We ran PBE on B2 ruthenium monoaluminide (uniaxially strained by +1% along [111]) and found that its volume is 13.6 Å³ per atom. Experiment gives unstrained RuAl (Pm-3m) a volume of 13.39 Å³/atom (diffraction).

We ran PBEsol on zinc-blende Sn$_{0.5}$Ge$_{0.5}$ and found that its volume is 28.6 Å³ per atom.

We ran MEAM (force field) on Ni$_{2}$CoMn [No. 47] (uniaxially strained by -0.8% along [100]) and found that its energy relative to the unstrained cell is 0.480 meV/atom and its uniaxial stress, positive in tension is -1.717 GPa.

When Pd$_{3}$Ni$_{2}$Au$_{4}$Sb$_{3}$ [No. 156] is calculated with vdW-DF, the density of states within about 0.4 eV of the Fermi level is 0.744 states/eV per atom, the spin polarisation near the Fermi level is -24.98 % and the largest spin moment on one atom is 0.663 μB.